DFT results

Formula; Theory; Atomic volume [Å³/atom]; expt.
C15 Rh2La; r²SCAN; 18.7; volume 18.63 Å³/atom (diffraction)